Computed values

WMoN$_{2}$ [Pmm2, No. 25]
functional: DFT (PBE)
remark: doubtful: it includes the strain energy of another functional's geometry
enthalpy of formation: -0.21 eV/atom

WTaNb$_{2}$C$_{4}$ [P4/mmm, No. 123]
functional: r2SCAN meta-GGA
enthalpy of formation: -0.47 eV/atom

NiCuAl$_{2}$ [P4/mmm, No. 123]
functional: DFT (PBEsol)
enthalpy of formation: -0.45 eV/atom

TaN [P6$_{3}$mc, No. 186]
functional: DFT (PBEsol)
enthalpy of formation: -0.88 eV/atom
expt.: TaN (phase not stated): formation enthalpy -58.2 kcal/mol (298 K)

HfSiC$_{2}$ [P$\bar{4}$m2, No. 115]
functional: r2SCAN meta-GGA
enthalpy of formation: -0.14 eV/atom

NaZnN [F$\bar{4}$3m, No. 216]
functional: WC
enthalpy of formation: 0.23 eV/atom

WVN$_{2}$ [P$\bar{6}$m2, No. 187]
functional: r2SCAN meta-GGA
enthalpy of formation: -0.83 eV/atom

YAuGe [P6$_{3}$mc, No. 186]
functional: DFT (PBEsol)
enthalpy of formation: -0.91 eV/atom

ZrTiGe$_{2}$ [R$\bar{3}$m, No. 166]
functional: r2SCAN meta-GGA
enthalpy of formation: -0.70 eV/atom

Ba$_{3}$Sr [Fm$\bar{3}$m, No. 225]
functional: PET-OMAD-S (machine-learned potential)
enthalpy of formation: 0.00 eV/atom

YNi$_{2}$P$_{2}$ [I4/mmm, No. 139]
functional: DFT (PBEsol)
enthalpy of formation: -1.13 eV/atom

TiMoN [P3m1, No. 156]
functional: DFT (PBEsol)
enthalpy of formation: -0.98 eV/atom

NbW [Pm$\bar{3}$m, No. 221]
functional: DFT-LDA
enthalpy of formation: -0.06 eV/atom

LuCdGe [P6$_{3}$mc, No. 186]
functional: MACE-MPA-0 (machine-learned potential)
remark: doubtful: it relaxed to a cell whose proportions differ from the given one's by over 8%
enthalpy of formation: -0.36 eV/atom

L12 TiPd$_{3}$ [Pm$\bar{3}$m, No. 221]
functional: LDA+SOC
enthalpy of formation: -0.68 eV/atom
expt.: TiPd3 (P63/mmc): formation enthalpy -260 kJ/mol (powder, direct synthesis calorimetry)

ScInN$_{2}$ [P$\bar{4}$m2, No. 115]
functional: DFT (PBEsol)
enthalpy of formation: -0.88 eV/atom